First-principles data

Crystal, Space group, System, experiment, Functional, Remark, Result
tetragonal TaSi, No. 141, -, -, MS2, -, computed band gap 0.0 eV
ZnAl2O4 spinel, Fd-3m, -2.25% uniaxial strain along [110], "unstrained ZnAl2O4 (spinel, Fd-3m): refractive index = 1.805 (at 589 nm, artificial)", HSE06+BSE, -, real part of the complex refractive index at 589 nm with excitonic effects 1.830
hexagonal KIF2, No. 194, -, -, HSEsol, without LO-TO splitting, maximum zone-center phonon frequency (no LO-TO splitting) 489 1/cm
tetragonal ordered Ge0.2Si0.8C, No. 82, -, -, GGA-PBEsol, -, ΔE_f -0.1 eV/atom
MAX-phase V2GeC, -, -, -, HSE, -, min. optical phonon freq. at Γ (imag. as negative) 129.4 1/cm
SrCa2NAs, P4/mmm, -, -, GLLB-SC, -, computed band gap 1.8 eV
rhombohedral TiTaCuC, No. 160, same cell size and shape as TiTaAuC, -, r²SCAN, -, basal-plane resistivity scaling figure of merit (ρ_0λ) 22.27 10⁻¹⁶ Ω m²; ρ_0 × λ (∥ c) 40.72 10⁻¹⁶ Ω m²
GaAlO3, P21/m, on the lattice of ScAlO3, -, DFT-LDA, without LO-TO splitting, maximum zone-center phonon frequency (no LO-TO splitting) 746 1/cm
hexagonal NbSnS2Se2, No. 187, at 2 GPa, -, HSE06+D3(BJ), -, V/N 20 Å³/atom
monoclinic HfSnPt2Se8, No. 10, -2.4% [100] uniaxial strain, -, r2SCAN+rVV10, -, computed band gap 0.5 eV
trigonal MgYNi2Si2, No. 164, -, -, PET-OMat-S (machine-learned potential), -, ΔE_f -0.6 eV/atom
CuCN2, P21/c, -, -, HSE12, -, computed band gap 0.0 eV
monoclinic La3PS2, No. 12, -, -, r2SCAN+D4, -, V/N 26 Å³/atom
tetragonal HfNb2Al, No. 123, -, -, r²SCAN, -, V/N 18 Å³/atom
trigonal ordered Zr0.5Hf0.5S1.5Te0.5, No. 156, (0001)-plane biaxial strain: -0.5%, -, OFR2, -, N(E) within ~0.2 eV of E_F 0.244 states/eV per atom
rhombohedral KNaLiP, No. 160, -, -, r²SCAN, -, computed smallest valence-to-conduction band gap at the same k-point 0.531 eV
trigonal MgLaAu2Zn2, No. 164, -, -, GGA-PBEsol, -, N(E) within ~0.2 eV of E_F 0.576 states/eV per atom; G_H 17.84 GPa; VRH Young's modulus 50.07 GPa; c11 153.1 GPa; c12 86.66 GPa; c13 54.92 GPa
In5Ga2As7, I-4m2, -, -, r2SCAN+D3(BJ), doubtful: the gap is so narrow that the bands may be inverted, hole eff. mass (directional harmonic avg.) 0.051 m0
CuAu-I-type MnPd, -, (001)-plane biaxial strain: +0.5%, "unstrained MnPd (P4/mmm): a = 2.877, c = 3.585 Å (diffraction)", r²SCAN, -, lattice parameter along the a axis 2.906 Å; unit-cell parameter c 3.534 Å; ρ 8.977 g/cm³; mean nearest-neighbor separation 2.710 Å; shortest center-to-vertex distance in the Pd coordination polyhedron 2.710 Å; largest Pd–ligand distance in the first coordination shell 2.906 Å
Hf2CN4, P-3m1, -, -, GLLB-SC, -, CBM effective mass 0.94 m0
hexagonal Pt5Cu, No. 189, -, -, PET-OMat-S (machine-learned potential), -, K_0 219 GPa
rhombohedral ordered Ge0.125Si0.875, No. 160, -, -, BEEF-vdW, -, computed band gap 0.7 eV
cubic PdCu4Sb, No. 216, +3.38% shear deformation between [001] and [110], -, r²SCAN, without LO-TO splitting, maximum zone-center phonon frequency (no LO-TO splitting) 328 1/cm
tetragonal CdSnZn2Te4, No. 82, +1.5% [001] uniaxial strain, -, r2SCAN+D3(BJ)-ATM, -, E_strained − E_unstrained 0.384 meV/atom; uniaxial stress σ (positive in tension) 0.248 GPa
Au5InGe, P4/mmm, -, -, r²SCAN, -, V/N 19 Å³/atom
triclinic CdInAlSe3Te, No. 1, "+3.6% uniaxial deformation along [100], cell otherwise fixed", -, r²SCAN, -, computed band gap 1.7 eV
trigonal Hg2Mg4SeTe5, No. 156, -, -, MACE-MPA-0 (machine-learned potential), -, K_0 34 GPa
cubic HfWCu4, No. 216, -, -, GGA-PBEsol, -, K_0 186 GPa
tetragonal GaVO4, No. 82, -, -, GAM, -, computed band gap 3.1 eV
Ti2PtN, R-3m, -, -, PET-OMat-S (machine-learned potential), -, c44 89.85 GPa; Hill-averaged Poisson ratio 0.287; polycrystalline longitudinal sound velocity 5.819 km/s; transverse wave speed c_T in a polycrystalline solid 3.182 km/s; Θ_D (elastic) 451.3 K
orthorhombic SrO2, No. 71, -, -, DD-r2SCANH, -, computed band gap 6.0 eV
beta-WB, Cmcm, "+2.4% uniaxial strain along [010], other dimensions held", -, GGA-PBEsol, -, N(E) within ~0.2 eV of E_F 0.419 states/eV per atom; mean Fermi speed 6.527 10⁵ m/s; E_strained − E_unstrained 9.247 meV/atom; uniaxial stress σ (positive in tension) 11.63 GPa